{"formula": "Co3Pt4Cu5", "sg": "P3m1", "case": "+0.75% uniaxial strain along [11-20]", "xc": "DFT (r2SCAN)", "net magnetization [μB/atom]": 0.5}
{"formula": "SnReSe4", "sg": "C2/m", "xc": "rVV10", "cell volume per atom [A^3/atom]": 24}
{"formula": "VPd2Ge", "sg": "I4/mmm", "xc": "DFT (PBEsol)", "remark": "not the ground state", "calculated bandgap [eV]": 0.0}
{"formula": "Ga3AlTeSe3", "sg": "P3m1", "case": "at 3 GPa", "xc": "PET-OMAD-S+D3(BJ) (machine-learned potential)", "cell volume per atom [A^3/atom]": 23}
{"formula": "MoReS2Te2", "sg": "Cm", "case": "sheared by +2.4% between the [001] and [010] axes", "xc": "HSE03", "calculated bandgap [eV]": 0.0}
{"formula": "vanadium monoselenide", "sg": "P63/mmc", "case": "-1% equibiaxial strain in (0001)", "xc": "DFT (r2SCAN)", "remark": "not the ground state", "net magnetization [μB/atom]": 1.5}
{"formula": "BaAu", "sg": "Pm-3m", "xc": "DFT (r2SCAN)", "cell volume per atom [A^3/atom]": 32, "experimental value": "BaAu (Pnma): volume = 32.83 Å³/atom (diffraction)"}
{"formula": "C6H8Cl4Hg2N2", "sg": "P-1", "xc": "HSE06+D3(BJ)", "calculated direct gap Eg,dir [eV]": 4.185, "directionally averaged hole effective mass (harmonic mean) [mₑ]": 1.373, "GH [GPa]": 5.50, "Hill-averaged Young's modulus [GPa]": 14.18, "Poisson's ratio (Voigt–Reuss–Hill average)": 0.290}
{"formula": "Ca2MgNi4Al3", "sg": "P-4m2", "case": "+1.6% [001] uniaxial strain, lateral dimensions fixed", "xc": "DFT (PBEsol)", "remark": "doubtful", "DOS within ~0.2 eV of EF [states/eV per atom]": 0.606}
{"formula": "RuRh2In3", "sg": "I4/mmm", "case": "+1.5% biaxial strain in the (001) plane", "xc": "DFT (r2SCAN)", "DOS within ~0.4 eV of EF [states/eV per atom]": 0.321, "strain energy [meV per atom]": 5.617, "mean in-plane stress (negative in compression) [GPa]": 3.796}
{"formula": "Y3NbO7", "sg": "Pnma", "xc": "mBEEF", "remark": "doubtful", "effective mass of electrons [mₑ]": 1.98}
{"formula": "C4H9As7", "sg": "P21/m", "xc": "HSE06+D3(BJ)", "cell volume per atom [A^3/atom]": 14}